Computed values

Task: estimate the hybrid DFT (HSE06) result for Sc3Pt2Au in P4/mmm.
Answer: volume 18.4 Å³ per atom

Q: What does hybrid DFT (HSE06) give for monoclinic Mn₄S₃Se in Cm, no. 8 (remark: not the ground state)?
A: The volume is 23.8 Å³ per atom.

Q: What does DFT (PBEsol) give for cubic InCu₄Lu in F4̄3m, no. 216 (ε_biax = +1.2% in the (001) plane)?
A: The volume is 14.9 Å³ per atom.

Task: estimate the DFT (r2SCAN) result for Cu2GeSSe2 in Cmc21 (-1.2% biaxial strain in the (010) plane).
Answer: volume 20.1 Å³ per atom

Q: What does r2SCAN+rVV10 give for hexagonal ZnNb₂C in P6₃/mmc, no. 194 (ε_biax = +2% in the (101̄0) plane)?
A: The volume is 14.8 Å³ per atom.

Task: estimate the hybrid DFT (HSE06) result for tetragonal CuAsN₂ in I4̄2d, no. 122.
Answer: volume 11.1 Å³ per atom

Q: What does DFT (r2SCAN) give for bridgmanite (MgSiO3) in Pnma?
A: The volume is 8.1 Å³ per atom.
Measurements on MgSiO3 (Pnma) find a volume of 8.14 Å³/atom (298 K, diffraction).

Q: What does PET-OMAD-S (machine-learned potential) give for rhombohedral MgSrTe₂ in R3̄m, no. 166?
A: The volume is 30.5 Å³ per atom.